NiAs-type MoN (P63/mmc), +1.5% biaxial strain in the (0001) plane, other dimensions held by PBE+rVV10L → calculated bandgap 0.00 eV [observed: unstrained MoN (phase not stated): band gap 0 eV (a metal, no gap)]
TiIrAl₂ (I4/mmm, tetragonal) by GGA-PBEsol → calculated bandgap 0.00 eV
ordered Mg₀.₆₂₅Zn₀.₃₇₅O (R3m, rhombohedral) by r2SCANh+D4 → calculated bandgap 4.03 eV
ordered Mg₀.₂₅Zn₀.₇₅O (Cm, monoclinic), under uniaxial strain of +1% in the [001] direction by PW91 → calculated bandgap 1.41 eV [observed: Mg0.25Zn0.75O (alloy, wurtzite, P63mc): band gap 3.8 eV (film, 300 K, optical absorption)]
MgZn₂O₃ (I4̄m2, tetragonal), +0.5% isotropic strain within the (100) plane by HSE06@PBE → calculated bandgap 3.20 eV [observed: MgZn2O3 (alloy, P63mc): band gap 3.99 eV (film, optical transmission)]
Al3Ni2 (R-3m) by PW91 → calculated bandgap 0.00 eV
Cs2SnBr3I3 (Fmm2), +2.25% biaxial strain in the (001) plane by HSE06 → calculated bandgap 1.43 eV [observed: unstrained Cs2SnBr3I3 (cubic, Fm-3m): band gap 1.43 eV]
ZrSnS₂Se₂ (C2, monoclinic), under uniaxial strain of -1.5% in the [010] direction by PBE0@PBE → calculated bandgap 2.78 eV
2H-WS2 (P63/mmc) by HSE06@PBE → calculated bandgap 1.48 eV [observed: band gap 1.4 eV (indirect, bulk)]
Cu (I4/mmm), at 9 GPa by GGA-PBEsol → calculated bandgap 0.00 eV [observed: Cu (Fm-3m) at ambient pressure: band gap 0 eV (a metal, no gap)]
SnZrWS6 (P3m1) by LDA → calculated bandgap 0.00 eV
ordered Ge₀.₇₅Si₀.₂₅O₂ (C2/m, monoclinic), under uniaxial strain of +1% in the [001] direction by HSE06@PBE → calculated bandgap 4.26 eV
ordered Hf₀.₂₅Zr₀.₇₅S₁.₇₅Se₀.₂₅ (P3m1, trigonal), 4.5 GPa by PBE+D3(BJ) (remark: doubtful: the gap is so narrow that the bands may be crossed or inverted) → calculated bandgap 0.14 eV
Cu3TaSe4 (P-43m) by GGA-PBE → calculated bandgap 1.60 eV [observed: band gap 2.43 eV (powder, optical absorption)]
ordered Cd₀.₂₅Zn₀.₇₅Se₀.₅Te₀.₅ (Pm, monoclinic) by HSE06 → calculated bandgap 1.53 eV
KAgGeF₆ (F4̄3m, cubic) by PBE0@PBE → calculated bandgap 5.13 eV